Simulation summary

Formula & Symmetry & System & Functional & Remark & Highest zone-center phonon [cm⁻¹] & experiment \\
\hline
marcasite-type ruthenium diantimonide & - & biaxially strained by +1.5% in the (100) plane, cell otherwise fixed & PET-OMat-S (machine-learned potential) & without LO-TO splitting & 219 & - \\
tetragonal BaTiO3 & P4mm & - & rigid-ion Morse (force field) & doubtful; without LO-TO splitting & 644 & highest zone-centre phonon 520 cm⁻¹ (tetragonal perovskite, powder, 300 K, Raman spectroscopy) \\